Simulation summary

According to DD-r2SCANH, ZnAl2Se4 (R-3m) (+3% biaxial strain in the (0001) plane) has a calculated E$_{g}$ (direct) of 2.413 eV. Experiment gives unstrained ZnAl2Se4 (I-4) a band gap of 3.52 eV (13 K, optical energy gap).
At the PET-OMat-S (machine-learned potential) level, Nb$_{3}$V$_{5}$Ni (Imm2, orthorhombic) shows a Hill shear modulus of 29.45 GPa, a Hill-averaged Young's modulus of 83.64 GPa, a Poisson's ratio ν$_{H}$ in the Hill approximation of 0.420, a polycrystalline P-wave velocity of 5.392 km s⁻¹, a v$_{t}$ (polycrystal) of 2.000 km s⁻¹ and a θ$_{D}$^el of 275.1 K.
At the DFT (PBEsol) level, Mg$_{2}$FePtO$_{6}$ (R$\bar{3}$, rhombohedral) shows an electronic DOS in a window of about ±0.2 eV centered on the Fermi energy of 0.358 states/eV per atom, a spin polarisation in the vicinity of the Fermi level of -95.18 % and a largest atomic spin magnetic moment of 1.550 μ_B.
At the DFT (PBEsol) level, Fe$_{6}$Mg$_{2}$SnPb$_{3}$ (Imm2, orthorhombic) (at 9 gigapascals) shows a volume per atom of 17 Å³ per atom.
At the AM05 level, In$_{2}$Ga$_{2}$AsSb$_{3}$ (R$\bar{3}$m, rhombohedral) shows a calculated band-gap energy of 0.0 eV.
According to r2SCAN meta-GGA, MnHfF6 (R-3) (remark: doubtful) has an electron effective mass of 1.17 m_0.
According to PET-MAD-S 1.6 (machine-learned potential), Cu$_{6}$Hf$_{2}$ZrAs$_{6}$ (P$\bar{3}$1m, trigonal) has a formation energy of -0.5 eV/atom.
At the r2SCAN meta-GGA level, Rb2Pb2PAs (P3m1) shows a C$_{13}$ of 14.69 GPa, a C$_{33}$ of 35.22 GPa, a C$_{44}$ of 14.73 GPa, a Poisson's ratio ν$_{H}$ in the Hill approximation of 0.252, a polycrystalline P-wave velocity of 2.804 km s⁻¹ and a v$_{t}$ (polycrystal) of 1.615 km s⁻¹.
According to HSE06@PBE, Sr$_{2}$SbTaO$_{6}$ (R$\bar{3}$, rhombohedral) (at 6 gigapascals) has a calculated E$_{g}$ (direct) of 2.429 eV.
At the r2SCAN meta-GGA level, SiGe$_{11}$ (C222, orthorhombic) shows a volume per atom of 23 Å³ per atom.
According to SevenNet-0 (machine-learned potential), BaMg$_{2}$AgSi (I4mm, tetragonal) has a formation energy of -0.3 eV/atom.
At the r2SCAN+rVV10 level, Ba$_{2}$NiLi$_{3}$Si$_{2}$ (P3m1, trigonal) shows an electronic DOS in a window of about ±0.2 eV centered on the Fermi energy of 0.403 states/eV per atom.
At the SCAN+rVV10 level, HfV$_{2}$SnS$_{8}$ (P2/m, monoclinic) (AFM, alternating (001) planes) (remark: doubtful: it includes the strain energy of another functional's geometry) shows a total energy referenced to the ferromagnetically initialised calculation of 5.34 meV per V atom.
According to r2SCAN+rVV10, InAl5NAs5 (Pmm2) has a calculated E$_{g}$ (direct) of 1.027 eV.
According to r2SCAN meta-GGA, dipalladium silicide (Fm$\bar{3}$m, cubic) (remark: without LO-TO splitting) has an ω$_{max}$(Γ) of 317 1/cm.
At the HSE03 level, Cu$_{2}$B$_{2}$S$_{3}$Se (P1, triclinic) shows a calculated band-gap energy of 2.3 eV.
At the PET-OMAD-S (machine-learned potential) level, Sc$_{3}$RuIr$_{2}$Al$_{3}$ (P$\bar{6}$2m, hexagonal) shows a bulk elastic modulus of 134 GPa.
At the r2SCAN+rVV10 level, BaSr$_{2}$CaZr$_{2}$Ti$_{2}$O$_{12}$ (R3m, rhombohedral) shows an electron effective mass of 0.98 m_0.
According to r2SCAN+rVV10, Ba2FeCuO4 (C2/m) (at 4.5 GPa) has a net magnetization of 0.0 μB/atom.
At the GAM level, MgMnRu$_{4}$Ga$_{2}$ (P4/mmm, tetragonal) (remark: doubtful) shows an electronic DOS in a window of about ±0.2 eV centered on the Fermi energy of 0.810 states/eV per atom, a spin polarisation in the vicinity of the Fermi level of 42.01 % and a largest atomic spin magnetic moment of 3.383 μ_B.
At the DFT-LDA level, MgScSn$_{6}$ (P4/mmm, tetragonal) (remark: doubtful: it includes the strain energy of another functional's geometry) shows a formation energy of -0.2 eV/atom.
According to DFT (PBEsol), Ni$_{5}$CdP (P4/mmm, tetragonal) has a C$_{33}$ of 270.3 GPa, a C$_{44}$ of 73.89 GPa, a Poisson's ratio ν$_{H}$ in the Hill approximation of 0.334, a polycrystalline P-wave velocity of 5.715 km s⁻¹, a v$_{t}$ (polycrystal) of 2.853 km s⁻¹ and a θ$_{D}$^el of 416.8 K.
At the HSE06 hybrid DFT level, In$_{3}$Ga$_{2}$P$_{4}$As (I$\bar{4}$m2, tetragonal) (at 1.5 gigapascals) shows a calculated band-gap energy of 1.6 eV.
According to r2SCANh, PbHSeBr (P63mc) has a calculated band-gap energy of 3.4 eV.
According to r2SCAN meta-GGA, Ti$_{6}$O (P$\bar{3}$1c, trigonal) ((0001) biaxial strain, ε = -2%) has an out-of-plane strain ε$_{⊥}$ for the (0001) orientation of 1.122 %.
At the DFT (PBEsol) level, CaCuZn$_{2}$Se$_{4}$ (I$\bar{4}$2m, tetragonal) (uniaxially strained by +2.4% along [110]) shows a volume per atom of 24 Å³ per atom.
At the BEEF-vdW level, LaCuO$_{3}$ (R$\bar{3}$c, rhombohedral) (uniaxially strained by -3% along [0001]) shows a reflectance at 589 nm of 44.37 %, a refractive index at 589 nm of 1.387, a k (589 nm) of 2.068, a refractive index at 193 nm of 2.254 and a k (193 nm) of 0.393.
According to DFT-LDA, elemental sulfur (C2/c, monoclinic) has a hole eff. mass (directional harmonic avg.) of 0.314 m_0.
According to r2SCAN meta-GGA, Sr$_{2}$HfPtO$_{6}$ (Fm$\bar{3}$m, cubic) has a volume per atom of 13 Å³ per atom.
According to WC, LiAg$_{2}$BiCl$_{6}$ (R3, rhombohedral) has a volume per atom of 23 Å³ per atom.
According to GW (G0W0@PBEsol), a sheet of Ge2Bi2Se5 (-0.5% biaxial strain in its plane) has a calculated E$_{g}$ (direct) of 1.003 eV.
At the PET-OMat-S (machine-learned potential) level, NaZn2AlSe4 (I-42m) shows a formation energy of -0.8 eV/atom.